Calculated properties

MnNRhSr2 in P4/mmm; DFT (PBEsol); aggregate shear-wave velocity V_S 2.524 km/s; θ_D from elastic constants 300.8 K
Mg2HgZnSeTe3 in Pmm2; DFT (PBEsol); aggregate shear-wave velocity V_S 1.675 km/s; θ_D from elastic constants 179.2 K
Al3NP2 in P3m1; r2SCAN meta-GGA; aggregate shear-wave velocity V_S 4.626 km/s; θ_D from elastic constants 598.7 K
AsBiGa2Sn4 in P1; PET-OMat-S (machine-learned potential); aggregate shear-wave velocity V_S 1.797 km/s; θ_D from elastic constants 186.4 K
BaGd2Se3 in C2/m; DFT (PBEsol); aggregate shear-wave velocity V_S 2.268 km/s; θ_D from elastic constants 250.5 K
ordered Mg0.5Cd0.25Zn0.25Te in C2; PET-OMat-S+D3(BJ) (machine-learned potential); aggregate shear-wave velocity V_S 1.698 km/s; θ_D from elastic constants 178.6 K
AgPd2Zn in P4/mmm, started as P4/mmm; optB88-vdW; aggregate shear-wave velocity V_S 1.975 km/s; θ_D from elastic constants 264.8 K
HgLi2Se4Si in Ama2; DFT (PBEsol); aggregate shear-wave velocity V_S 1.670 km/s; θ_D from elastic constants 193.6 K
MnIr2In4 in R-3m; r2SCAN meta-GGA (remark: not the ground state); aggregate shear-wave velocity V_S 1.787 km/s; θ_D from elastic constants 225.4 K
niobium diselenide in Pa-3; vdW-DF3-opt2; aggregate shear-wave velocity V_S 2.096 km/s; θ_D from elastic constants 252.9 K; vs expt.: NbSe2 (layered hexagonal, P63/mmc): Debye temperature 224 K (single crystal, calorimetric, specific heat)
CdZn3Se3Te in Ima2; PET-MAD-S 1.6+D3(BJ) (machine-learned potential); aggregate shear-wave velocity V_S 2.067 km/s; θ_D from elastic constants 234.9 K
AgPd in P2_1/m, on the lattice of AuAg; r2SCAN meta-GGA; aggregate shear-wave velocity V_S 1.638 km/s; θ_D from elastic constants 211.7 K